| formula | symmetry | case | theory | result | observed |
|---|---|---|---|---|---|
| Fe2Si | P-3m1 | - | r²SCAN | density ρ 7.33 g/cm³; cohesive energy of the solid 4.87 eV per atom; total density of states (TDOS) at EF 0.27 per eV per atom | Fe2Si (phase not stated): density 7 g/cm³ |
| InAlS2 | Fdd2 | - | GGA-PBE | calculated Eg^dir 1.97 eV | - |
| RbZn4As3 | P63/mmc | anion: As | r2SCAN+rVV10 | hydrolysis energy (forming AsH3) -0.34 eV per H₂O | - |
| RbMgH3 | P63/mmc | - | r²SCAN | density ρ 2.55 g/cm³; signed distance to the hull of all other phases (positive above) -9 meV/atom; cohesive energy of the solid 2.23 eV per atom | - |
| TlF | Cmcm | - | GGA-PBE | calculated band gap 3.0 eV | - |
| KNiGe | P4/nmm | - | r2SCAN+rVV10 | density ρ 3.36 g/cm³; signed distance to the hull of all other phases (positive above) 90 meV/atom; cohesive energy of the solid 3.45 eV per atom; total density of states (TDOS) at EF 0.53 per eV per atom | - |
| orthorhombic CrN | Pmmn | - | GGA-PBE | calculated band gap 0.0 eV | - |
| Sc2Ti3Ni9In5 | C2 | - | r²SCAN | E_form -0.4 eV per atom | - |
| B2AsP | P-4m2 | - | r²SCAN | density ρ 4.19 g/cm³; signed distance to the hull of all other phases (positive above) 31 meV/atom; cohesive energy of the solid 4.94 eV per atom | - |
| S2I6O7Cl4 | P1 | - | r2SCAN+D4 | E_form -0.6 eV per atom | - |
| CuCoF6 | P21/c | - | r2SCAN+U | volume per atom 11 Å³ per atom | - |
| Mn4SnTe2 | P4/nmm | - | r2SCAN+rVV10 | density ρ 5.48 g/cm³; signed distance to the hull of all other phases (positive above) 69 meV/atom; cohesive energy of the solid 3.47 eV per atom | - |
| SrZnO2 | Pnma | - | r2SCAN+rVV10 | total magnetic moment per atom 0.0 Bohr magnetons per atom | - |
| Ba2HgAs2 | Cmc21 | - | r²SCAN | total magnetic moment per atom 0.0 Bohr magnetons per atom | - |
| Mn2OF3 | P-1 | - | r2SCAN+U | E_form -2.6 eV per atom | - |
| RbCuMnF6 | P-1 | - | r2SCAN+U | volume per atom 15 Å³ per atom | - |
| Be3Mn2O5 | Cmc21 | - | r2SCAN+U+rVV10 | maximum magnetic moment on an individual atom 4.00 Bohr magnetons; magnetic polarization J 0.00 T; energy of the lowest non-ferromagnetic order relative to the ferromagnetic state -89 meV per magnetic atom | - |
| V4C3N | Pm-3m | - | r²SCAN | maximum magnetic moment on an individual atom 0.61 Bohr magnetons; magnetic polarization J 0.00 T; absolute value of the spin polarization at EF 0.0 %; energy of the lowest non-ferromagnetic order relative to the ferromagnetic state -20 meV per magnetic atom | - |
| ThO2 | Pnma | - | HSE | volume per atom 14 Å³ per atom | ThO2 (Fm-3m): volume 14.63 Å³/atom (diffraction) |
| MgAl2P2 | R-3m | - | r²SCAN | volume per atom 20 Å³ per atom | - |
| Eu2SiO4 | P21/m | - | r2SCAN+rVV10 | E_form -3.2 eV per atom | - |
| TiFeP | Pnma | no spin | r²SCAN | E_form -1.0 eV per atom | - |
| LaSnI | P4/nmm | - | r2SCAN+rVV10 | E_form -1.3 eV per atom | - |
| Bi3Mn2Sb3O14 | R-3m | - | r2SCAN+U | volume per atom 13 Å³ per atom | - |
| MgVO2 | R-3m | - | r²SCAN | total magnetic moment per atom 0.0 Bohr magnetons per atom | - |
| BaCuScTeS2 | Cmcm | - | r²SCAN | E_form -1.6 eV per atom | - |
| IrVO4 | Cc | - | HSE | calculated band gap 0.8 eV | - |
| Mn2VO4 | I41/amd | - | r2SCAN+U | volume per atom 11 Å³ per atom | - |
| Mg(BF4)I | P42/mbc | - | r²SCAN | calculated band gap 4.9 eV | - |
| PbTa2O6 | P4/mmm | - | r²SCAN | E_form -2.7 eV per atom | - |
| CaGa2P2 | P63/mmc | - | r²SCAN | volume per atom 21 Å³ per atom | - |
| TbMg9 | R-3m | - | GGA-PBE | modulus of elasticity in shear 13 GPa; Young modulus 35 GPa | - |